Q: What does LDA give for the zirconium titanium nickel silicide ZrTi2NiSi4 in Pm?
A: The DOS near EF (about ±0.2 eV) is 0.585 states/eV per atom.

Task: estimate the PBE result for Ba2RuSnO6 in P4/mmm.
Answer: DOS near EF (about ±0.2 eV) 0.327 states/eV per atom, spin polarization ratio near the Fermi energy -21.01 % and highest spin magnetic moment among all atomic sites 1.031 Bohr magnetons

Q: What does PBEsol give for Sb2SeTe2 in C2/m (+1.5% biaxial strain in the (001) plane)?
A: The lattice parameter a is 20.12 Å, the lattice constant b is 4.251 Å, the c is 7.170 Å, the ρ_calc is 6.330 g cm⁻³, the nearest-neighbor distance averaged over all atoms is 2.891 Å and the shortest center-to-vertex distance in the Te coordination polyhedron is 2.984 Å.

Task: estimate the r2SCAN result for intermetallic FeSn2 in P4/mmm.
Answer: DOS near EF (about ±0.2 eV) 0.241 states/eV per atom, avg. Fermi velocity vF 8.085 10⁵ m/s, spin polarization ratio near the Fermi energy 30.23 % and highest spin magnetic moment among all atomic sites 2.246 Bohr magnetons
Experiment gives FeSn2 (C16 (CuAl2 type), I4/mcm) an ordered moment of 1.64 μB (for Fe, 5 K).

Q: What does LDA give for GeOs4Si3 in R3?
A: The E_f is -0.25 eV per atom.

Task: estimate the PBEsol result for the scandium cobalt silicide ScCoSi in Pnma (-1.5% uniaxial deformation along [100]).
Answer: lattice parameter a 6.293 Å, lattice constant b 3.958 Å, c 6.787 Å, ρ_calc 5.186 g cm⁻³, nearest-neighbor distance averaged over all atoms 2.422 Å and shortest center-to-vertex distance in the Sc coordination polyhedron 2.682 Å
Measurements on ScCoSi (Pnma) find a = 6.401 Å (powder, Guinier X-ray diffraction, on the paper's own axes).

Q: What does GLLB-SC give for cubic O3SrTi (-3% equibiaxial strain in (111))?
A: The directional harmonic mean hole mass ⟨1/mh*⟩⁻¹ is 1.403 m₀.

Q: What does PBE give for the gallium aluminum nitride GaAl2N3 in P3m1 ([11-20]–[1-100] shear strain: +1.5%)?
A: The directional harmonic mean hole mass ⟨1/mh*⟩⁻¹ is 0.612 m₀, the strain energy Es is 1.031 meV/atom and the shear stress τ is 1.922 GPa.

Task: estimate the vdW-DF-cx result for Ga3AlB2P6 in P-6m2 (remark: doubtful: it includes the strain energy of another functional's geometry).
Answer: E_f 0.31 eV per atom

Task: estimate the PBE result for FeRuCo2Ni2 in Pm.
Answer: shortest center-to-vertex distance in the Fe coordination polyhedron 2.538 Å and longest Fe–neighbour distance in the first coordination sphere 2.574 Å

Q: What does PBE0@PBE give for the magnesium mercury zinc sulfide MgHg3Zn4S8 in Pm (+2.25% uniaxial deformation along [100])?
A: The theoretical minimum direct band gap is 2.412 eV.

Q: What does HSE06@PBE give for the yttrium tantalum oxide YTaO4 in I-4m2 (+0.8% equibiaxial strain in (001))?
A: The theoretical minimum direct band gap is 4.856 eV.
In the lab, unstrained YTaO4 (C2/c) shows a band gap of 5.0 eV (transmittance).

Q: What does rigid-ion Morse (force field) give for SrAl6ZrO12 in C2 (-2% biaxial strain in the (100) plane)?
A: The strain energy Es is 4.717 meV/atom and the average of the two in-plane principal stresses (tension taken as positive) is -3.415 GPa.

Task: estimate the PBEsol result for intermetallic RuCoPdNi in Pmmm.
Answer: total magnetic moment per atom 0.99 μB/atom

Q: What does PBE give for AsNbPTa in Imm2 (at 10 GPa)?
A: The DOS near EF (about ±0.2 eV) is 0.157 states/eV per atom.

Task: estimate the LAK result for the titanium tantalum palladium germanide Ti2TaPd3Ge3 in Amm2 (+3% equibiaxial strain in (100)).
Answer: volume per atom 16.6 A^3/atom

Q: What does SevenNet-0 (machine-learned potential) give for the zirconium molybdenum nitride ZrMoN2 in P-3m1 (+1.5% equibiaxial strain in (0001))?
A: The volume per atom is 11.2 A^3/atom.

Q: What does PBEsol give for a sheet of NbTe2?
A: The DOS near EF (about ±0.2 eV) is 1.060 states/eV per atom.

Q: What does r²SCAN+rVV10 give for the tantalum tungsten carbide Ta3W2C5 in R-3m ([1-100]–[11-20] shear strain: +5.4%)?
A: The DOS near EF (about ±0.2 eV) is 0.325 states/eV per atom, the strain energy Es is 21.64 meV/atom and the shear stress τ is 11.62 GPa.

Q: What does PET-OMat-S (machine-learned potential) give for the indium gallium zinc oxide InGaZnO4 in R3m (-1.2% equibiaxial strain in (0001)) (remark: without LO-TO splitting)?
A: The highest optical phonon frequency at Γ is 604 1/cm.

Q: What does PBEsol give for FeMnO2 in C2/m?
A: The Mn-site bond length averaged over the 6 nearest neighbours is 2.161 Å.

Q: What does PBEsol give for Sn6PAs3 in R-3m (at 1 GPa)?
A: The volumetric change is -1.973 %.

Q: What does PBE+D3(BJ) give for VPtSe4 in P2/m?
A: The lattice parameter a is 5.359 Å, the lattice constant b is 3.569 Å, the c is 6.287 Å, the ρ_calc is 7.759 g cm⁻³, the nearest-neighbor distance averaged over all atoms is 2.505 Å and the angle between the a and c axes of the conventional cell is 90.18 degrees.

Task: estimate the PBE+D3(BJ) result for S7SeSn2V2 in P3m1.
Answer: volume per atom 19.9 A^3/atom

Q: What does HSE03 give for CePdAs in P63/mmc?
A: The theoretical band gap is 0.00 eV.

Q: What does MACE-MPA-0 (machine-learned potential) give for the yttrium oxide Y2O3 in Pbcn?
A: The volume per atom is 14.5 A^3/atom.
Experimentally, Y2O3 (Ia-3) has a volume of 15.07 Å³/atom (298 K, diffraction).

Q: What does rVV10 give for intermetallic NaPdGa8 in C2/m (remark: doubtful: it includes the strain energy of another functional's geometry)?
A: The E_f is -0.11 eV per atom.

Task: estimate the LAK result for the potassium bismuth niobium oxide K2BiNbO6 in Pmm2 (remark: doubtful: it includes the strain energy of another functional's geometry).
Answer: E_f -2.00 eV per atom

Q: What does PET-MAD-S 1.6+D3(BJ) (machine-learned potential) give for In8S2Se3Te3 in Pm?
A: The lowest optical phonon frequency at Γ (imaginary shown as negative) is 16.94 1/cm.

Q: What does LDA give for Si2N2O in Cmc21 (-2% uniaxial strain along [100]) (remark: without LO-TO splitting)?
A: The highest optical phonon frequency at Γ is 1103 1/cm.

Q: What does EAM (force field) give for intermetallic AuCuAl4 in Cccm (remark: without LO-TO splitting)?
A: The highest optical phonon frequency at Γ is 260 1/cm.

Task: estimate the r2SCAN result for the zinc antimonide Zn3Sb2 in Pn-3m.
Answer: volume per atom 24.8 A^3/atom